Crystal & Symmetry & System & Functional & Remark & Result & expt. \\
\hline
C15 ZrV$_2$ & Fd-3m & cell parameters taken from ZrMo$_2$ & r2SCAN & - & average DOS within approximately ±0.2 eV of the Fermi level 2.724 states/eV per atom & - \\
WTaS$_2$Se$_2$ & P-6m2 & - & PBE & - & average DOS within approximately ±0.2 eV of the Fermi level 0.448 states/eV per atom & - \\
Li$_4$NiHg$_2$Sn intermetallic & R3m & - & LDA & - & average DOS within approximately ±0.2 eV of the Fermi level 0.336 states/eV per atom & - \\
TiTa intermetallic & P3m1 & 1.5 GPa & PBEsol & - & average DOS within approximately ±0.2 eV of the Fermi level 1.435 states/eV per atom & - \\
Nb$_2$CSi & R-3m & - & RPBE & - & average DOS within approximately ±0.2 eV of the Fermi level 0.678 states/eV per atom; average Fermi velocity 4.704 10⁵ m/s & - \\
praseodymium nickel antimonide PrNi$_2$Sb$_2$ & I4/mmm & - & r2SCAN & not the ground state & average DOS within approximately ±0.2 eV of the Fermi level 1.346 states/eV per atom; spin polarization near E$_F$ 66.75 %; largest on-site spin moment 2.384 Bohr magnetons & - \\
L11 PdPt & R-3m & - & r2SCAN & - & average DOS within approximately ±0.2 eV of the Fermi level 1.712 states/eV per atom; average Fermi velocity 3.651 10⁵ m/s & - \\
Ga3AsSb2 & P3m1 & - & r2SCAN & doubtful & average DOS within approximately ±0.2 eV of the Fermi level 0.017 states/eV per atom & - \\
Sn & Ia-3 & - & LDA & - & average DOS within approximately ±0.2 eV of the Fermi level 0.305 states/eV per atom & - \\
W$_7$Mo intermetallic & C2/m & ε$_{biax}$ = -1.2% in the (001) plane & SCAN & - & average DOS within approximately ±0.2 eV of the Fermi level 0.432 states/eV per atom & - \\
Ta$_4$ZrCN$_4$ & R3m & 7.5 GPa & SCAN & - & average DOS within approximately ±0.2 eV of the Fermi level 0.377 states/eV per atom & - \\
W$_3$GeSi$_5$ & Fmm2 & 8 GPa & SCAN & doubtful: the average over energy may be far from the value at the Fermi level itself, and can even change the other way & average DOS within approximately ±0.2 eV of the Fermi level 0.065 states/eV per atom & - \\
cobalt nickel silicide CoNi$_2$Si$_6$ & I4/mmm & uniaxial strain ε = +2% along [100] & r2SCAN & - & average DOS within approximately ±0.2 eV of the Fermi level 0.158 states/eV per atom & - \\
WGeSi & Cmcm & ε$_{biax}$ = +2% in the (010) plane & LAK & doubtful & average DOS within approximately ±0.2 eV of the Fermi level 0.092 states/eV per atom & - \\
In$_2$NSb & Cm & - & PBE & - & average DOS within approximately ±0.2 eV of the Fermi level 0.178 states/eV per atom & - \\
fcc Pd & - & - & PBE & - & average DOS within approximately ±0.2 eV of the Fermi level 2.248 states/eV per atom; average Fermi velocity 2.745 10⁵ m/s & - \\
PtSeTe & P3m1 & - & r2SCAN+rVV10 & - & average DOS within approximately ±0.2 eV of the Fermi level 0.287 states/eV per atom; average Fermi velocity 4.887 10⁵ m/s & - \\
ZrPtPd2Si4 & Pm & at 8 GPa & PBEsol & - & average DOS within approximately ±0.2 eV of the Fermi level 0.302 states/eV per atom & - \\
SrGeCO & P3m1 & - & PBE & - & average DOS within approximately ±0.2 eV of the Fermi level 0.941 states/eV per atom; average Fermi velocity 2.010 10⁵ m/s & - \\
manganese cobalt tin oxide MnCoSn$_2$O$_6$ & R3 & ε$_{biax}$ = -3.6% in the (0001) plane & PBEsol & - & average DOS within approximately ±0.2 eV of the Fermi level 0.587 states/eV per atom; spin polarization near E$_F$ 97.06 %; largest on-site spin moment 4.126 Bohr magnetons; strain-induced change in total energy 26.96 meV per atom; average in-plane stress (tensile positive) -10.32 GPa & - \\
SnSiGe$_2$ & R3m & - & PBEsol & doubtful & average DOS within approximately ±0.2 eV of the Fermi level 0.056 states/eV per atom & - \\
CoPd2Ni & Cmmm & - & revPBE & - & average DOS within approximately ±0.2 eV of the Fermi level 1.422 states/eV per atom; average Fermi velocity 2.460 10⁵ m/s; spin polarization near E$_F$ -77.11 %; largest on-site spin moment 2.032 Bohr magnetons & - \\
GeSb$_2$Te$_4$ & R-3m & +1% biaxial strain in (0001), no Poisson relaxation & r2SCAN & doubtful & average DOS within approximately ±0.2 eV of the Fermi level 0.318 states/eV per atom & - \\
NbCr3C4 & Pmmm & on the lattice of VCr3C4 & PBE & - & average DOS within approximately ±0.2 eV of the Fermi level 0.782 states/eV per atom; spin polarization near E$_F$ 31.21 %; largest on-site spin moment 0.843 Bohr magnetons & - \\
HgAl$_3$ intermetallic & P-6m2 & - & LDA & - & average DOS within approximately ±0.2 eV of the Fermi level 0.349 states/eV per atom & - \\
NiCu$_4$ intermetallic & R-3m & uniaxial strain ε = -2.4% along [0001] & WC & - & average DOS within approximately ±0.2 eV of the Fermi level 0.472 states/eV per atom & - \\
Ti & P6/mmm & - & PBEsol & - & average DOS within approximately ±0.2 eV of the Fermi level 0.963 states/eV per atom; average Fermi velocity 2.350 10⁵ m/s; Voigt–Reuss–Hill shear modulus 64.24 GPa; VRH-averaged elastic modulus E 163.7 GPa; energy with respect to the hexagonal close-packed structure -13.94 meV per atom; Voigt-Reuss-Hill Poisson ratio ν$_{VRH}$ 0.274 & shear modulus 60 GPa (polycrystal, resonant ultrasound), Young's modulus 152 GPa (polycrystal, resonant ultrasound); Ti (α hcp, P63/mmc): Poisson's ratio 0.32 \\
rock-salt LaTe & - & +1.5% biaxial strain in (110), no Poisson relaxation & PBEsol & - & average DOS within approximately ±0.2 eV of the Fermi level 0.706 states/eV per atom; average Fermi velocity 6.313 10⁵ m/s; strain-induced change in total energy 6.026 meV per atom; average in-plane stress (tensile positive) 1.934 GPa & - \\
A15 Ti3Ir & Pm-3n & -3% biaxial strain in the (111) plane & PW91 & - & average DOS within approximately ±0.2 eV of the Fermi level 1.221 states/eV per atom & - \\
MnFe$_2$ intermetallic & P-3m1 & - & WC & - & average DOS within approximately ±0.2 eV of the Fermi level 1.281 states/eV per atom; average Fermi velocity 2.703 10⁵ m/s; spin polarization near E$_F$ 51.08 %; largest on-site spin moment 2.070 Bohr magnetons & - \\
copper gallium nitride Cu$_3$GaN & Pm-3m & 2.5 GPa & PBE & - & average DOS within approximately ±0.2 eV of the Fermi level 0.376 states/eV per atom & - \\
AlB2-type YB$_2$ & - & +2.4% biaxial strain in (0001), no Poisson relaxation & WC & - & average DOS within approximately ±0.2 eV of the Fermi level 0.322 states/eV per atom; average Fermi velocity 6.001 10⁵ m/s & - \\